crystal	space group	case	measured	functional	remark	result
Pd6As2P	I4/mmm	-	-	DFT-r2SCAN	-	magnetic moment 0.00 μB/atom
double perovskite Ca₂AlTaO₆	-	-	-	DFT-r2SCAN	-	mean atomic volume 11.1 A^3/atom
CuI, doped with 10^16 cm⁻³ Zn, grown at 350 °C with anion share 0.7	-	-	-	HSE (33% exact exchange) defect energies in mass action	-	log₁₀ of the free-hole density nh in cm⁻³ 19.96
Fe₃Pd₂CuSb₃	Cmme	-	-	DFT-r2SCAN	-	magnetic moment 0.93 μB/atom
La₂ScMg	Fm3̄m	-	-	DFT-PBE	-	density 4.65 g/cc; decomposition energy ΔEd (compound minus competing phases) 62 meV per atom; atomization energy per atom 3.52 eV atom⁻¹; D(EF) 1.20 per eV per atom
Ba₅Al₄Si₄H₆	R3m	-	-	r²SCAN+rVV10	-	density 3.82 g/cc; decomposition energy ΔEd (compound minus competing phases) 12 meV per atom; atomization energy per atom 3.69 eV atom⁻¹
Li2Ca4O5	P-3m1	-	-	an optimally tuned hybrid	-	calculated electronic band gap 6.66 eV
MgSnI₄	C2/m	-	-	HSE06+D3	-	heat of formation -0.85 eV atom⁻¹
MoGaAl₄	P6₃22	-	-	a learned potential, on a structure that the potential relaxed and DFT didn't	-	MLIP-relaxed volume (no DFT relaxation) 15.28 A^3/atom; MLIP formation energy (MLIP-relaxed structure, no DFT relaxation) -0.195 eV atom⁻¹; MLP-predicted formation energy with respect to competing phases for a structure relaxed by the MLP only, without DFT 40 meV per atom
PtPb₃	R3̄	-	-	DFT-r2SCAN	-	magnetic moment 0.00 μB/atom
single Ga dopant in Y₂O₃ at a relative chemical potential Δμ(O) of −2 eV	-	-	-	VASP (PBEsol, Makov-Payne)	Fermi level 2 eV below the conduction edge	E^f 1.03 eV
F|Si1Ge2Si1|NC at −2% strain with 10.5×10¹² electrons per cm²	-	-	-	VASP (PBE, rigid bands)	-	Stark shift of the band gap -33 meV; t_CET 1.92 nm
AlHF₂	P1̄	-	-	DFT-HSE06	-	calculated electronic band gap 6.25 eV
YSiAs₂F₁₃	P1	-	-	DFT-r2SCAN	-	mean atomic volume 13.7 A^3/atom
face-centered cubic Cu	-	(111) surface	Cu (Fm-3m): mean surface energy = 1.78 J/m²	DFT-PBE	-	surface energy γ 1.33 J/m2
beryllium-doped GaP with a dopant concentration of 10^19 cm⁻³, grown at 1000 °C and anion share 0.5	-	-	-	HSE (33% exact exchange) defect energies in mass action	in holes, at the solubility limit	log10 of the doping limit in cm⁻³ 19.35
ordered Cd₀.₆Zn₀.₄Cl₂	R3̄m	-	-	DFT-r2SCAN	-	density 3.01 g/cc; decomposition energy ΔEd (compound minus competing phases) 95 meV per atom; atomization energy per atom 2.56 eV atom⁻¹
ZnTe, doped with 10^17.65 cm⁻³ P, grown at 400 °C with anion share 0.5	-	-	-	VASP (PBEsol with hybrid band edges)	-	log₁₀ of the free-hole density nh in cm⁻³ 17.56; acceptor binding energy 0.0447 eV; log10(compensating charge concentration [cm^-3]) 12.42; μ − μ_sat 0.210 eV
W2CO2	P3m1	-	-	DFT-r2SCAN	-	magnetic moment 0.00 μB/atom
CsCl-type IrGa	Pm3̄m	(110) surface	-	DFT-r2SCAN	-	surface energy γ 1.16 J/m2
LaAuAs₂	Pnma	-	-	r²SCAN+rVV10	-	mean atomic volume 22.4 A^3/atom
hexagonal delafossite YCuO₂	-	-	-	BEEF-vdW, with faces that PET-OMat relaxed and DFT didn't	-	E_f of a 5 nm particle (ML-relaxed slabs, no DFT relaxation) -2.327 eV atom⁻¹
Ti₂Ta₃AlC₄	P6̄m2	-	-	DFT-r2SCAN	-	density 9.88 g/cc; decomposition energy ΔEd (compound minus competing phases) 35 meV per atom; atomization energy per atom 7.51 eV atom⁻¹; D(EF) 0.36 per eV per atom
ReSi₂	P4/mmm	-	ReSi2 (I4/mmm): volume = 12.58 Å³/atom (diffraction)	DFT-r2SCAN	-	mean atomic volume 15.1 A^3/atom
GdCoC	P4₂/mmc	-	-	DFT-r2SCAN	-	magnetic moment 0.00 μB/atom
YCuTe₂	P3m1	-	-	r²SCAN+rVV10	-	magnetic moment 0.00 μB/atom
BaAlO(BO₃)	Pccn	-	-	DFT-r2SCAN	-	calculated minimum direct band gap 5.34 eV
YZrRh₂	Pm3̄m	-	-	r²SCAN+rVV10	-	magnetic moment 0.00 μB/atom
AuTh₂N₂	I4/mmm	(103) surface	-	DFT-r2SCAN	-	surface energy γ 0.89 J/m2
Ni₂MnAl	Fm3̄m	-	-	DFT-r2SCAN	-	density 6.91 g/cc; decomposition energy ΔEd (compound minus competing phases) -14 meV per atom; atomization energy per atom 4.53 eV atom⁻¹; D(EF) 0.77 per eV per atom
ZrGa	I41/amd	(110) surface	-	DFT-r2SCAN	-	work function Φ 4.36 eV
ThAuSi	P-6m2	(10-11) surface	-	DFT-PBE	-	surface energy γ 1.15 J/m2